DFT results

Q: What does SevenNet-0 (machine-learned potential) give for Co1 Ni8 Pt2 (C2/m)?
A: The arithmetic mean of the Voigt and Reuss shear moduli is 66.15 GPa, the Hill Young's modulus EH is 183.9 GPa, the Voigt-Reuss-Hill Poisson ratio ν_VRH is 0.390, the polycrystalline longitudinal sound velocity is 5.577 km s⁻¹, the aggregate shear-wave velocity VS is 2.366 km s⁻¹ and the Debye temperature from elastic constants is 350.4 K.

Q: What does r2SCAN meta-GGA give for argutite (GeO2)?
A: The arithmetic mean of the Voigt and Reuss shear moduli is 151.9 GPa, the Hill Young's modulus EH is 380.1 GPa, the C11 is 341.8 GPa, the C12 is 188.2 GPa and the C13 is 177.2 GPa.
In the lab, GeO2 (P42/mnm) shows a shear modulus of 150.8 GPa (rutile structure, 298 K, isotropic average), a Young's modulus of 378 GPa (tetragonal, isotropic average), a C11 of 337.2 GPa (single crystal, ultrasonics), a C12 of 188.2 GPa (rutile structure, 298 K) and a C13 of 187.4 GPa (single crystal, ultrasonics).

Task: estimate the PET-OMat-S (machine-learned potential) result for Ag2 O2 Pt1 Se2 Sr2 (I4/mmm).
Answer: arithmetic mean of the Voigt and Reuss shear moduli 28.54 GPa, Hill Young's modulus EH 75.34 GPa, C11 155.5 GPa, C12 58.74 GPa, C13 42.48 GPa and C33 76.20 GPa

Q: What does MACE-MPA-0 (machine-learned potential) give for Al2 Co1 Cu3 Hf2 (P3m1)?
A: The arithmetic mean of the Voigt and Reuss shear moduli is 69.03 GPa, the Hill Young's modulus EH is 178.0 GPa, the C11 is 236.8 GPa, the C12 is 97.85 GPa, the C13 is 86.12 GPa and the C33 is 253.0 GPa.

Q: What does SevenNet-0 (machine-learned potential) give for Cu1 In4 Ni2 (R-3m)?
A: The arithmetic mean of the Voigt and Reuss shear moduli is 18.17 GPa, the Hill Young's modulus EH is 50.58 GPa, the C11 is 98.29 GPa, the C12 is 67.26 GPa, the C13 is 65.41 GPa and the C33 is 107.9 GPa.

Task: estimate the r2SCAN meta-GGA result for Ba2BiNbO6 (C2/m).
Answer: arithmetic mean of the Voigt and Reuss shear moduli 44.55 GPa, Hill Young's modulus EH 120.3 GPa, Voigt-Reuss-Hill Poisson ratio ν_VRH 0.351, polycrystalline longitudinal sound velocity 5.231 km s⁻¹ and aggregate shear-wave velocity VS 2.509 km s⁻¹

Q: What does PET-OMat-S (machine-learned potential) give for Fe2 Ni5 Pt1 (Cmmm)?
A: The arithmetic mean of the Voigt and Reuss shear moduli is 89.25 GPa, the Hill Young's modulus EH is 227.3 GPa, the Voigt-Reuss-Hill Poisson ratio ν_VRH is 0.274, the polycrystalline longitudinal sound velocity is 5.195 km s⁻¹, the aggregate shear-wave velocity VS is 2.900 km s⁻¹ and the Debye temperature from elastic constants is 422.9 K.

Q: What does PET-OMat-S (machine-learned potential) give for Be1 Hg4 S2 Se3 (Imm2)?
A: The arithmetic mean of the Voigt and Reuss shear moduli is 18.59 GPa, the Hill Young's modulus EH is 49.67 GPa, the Voigt-Reuss-Hill Poisson ratio ν_VRH is 0.336, the polycrystalline longitudinal sound velocity is 3.263 km s⁻¹, the aggregate shear-wave velocity VS is 1.621 km s⁻¹ and the Debye temperature from elastic constants is 182.6 K.

Q: What does DFT (PBEsol) give for Ca1 O4 Si1 Sr1 (Cmcm)?
A: The arithmetic mean of the Voigt and Reuss shear moduli is 93.08 GPa, the Hill Young's modulus EH is 231.3 GPa, the Voigt-Reuss-Hill Poisson ratio ν_VRH is 0.242, the polycrystalline longitudinal sound velocity is 7.693 km s⁻¹ and the aggregate shear-wave velocity VS is 4.486 km s⁻¹.

Q: What does PET-OMat-S (machine-learned potential) give for Ti2NbSb (P4/mmm)?
A: The arithmetic mean of the Voigt and Reuss shear moduli is 55.48 GPa, the Hill Young's modulus EH is 144.9 GPa, the C11 is 182.7 GPa, the C12 is 103.7 GPa, the C13 is 74.92 GPa and the C33 is 248.7 GPa.

Task: estimate the MACE-MPA-0 (machine-learned potential) result for Fe1 Hf1 In1 Rh1 (F-43m).
Answer: arithmetic mean of the Voigt and Reuss shear moduli 67.66 GPa, Hill Young's modulus EH 176.1 GPa, C11 199.0 GPa, C12 122.4 GPa, C44 98.96 GPa and Voigt-Reuss-Hill Poisson ratio ν_VRH 0.301

Q: What does r2SCAN meta-GGA give for Al1 Co1 Pt1 (P63/mmc) (remark: doubtful)?
A: The arithmetic mean of the Voigt and Reuss shear moduli is 85.60 GPa, the Hill Young's modulus EH is 224.1 GPa, the ΔE (vs. C2/m phase) is 140.2 meV/atom, the Voigt-Reuss-Hill Poisson ratio ν_VRH is 0.309, the polycrystalline longitudinal sound velocity is 5.116 km s⁻¹ and the aggregate shear-wave velocity VS is 2.690 km s⁻¹.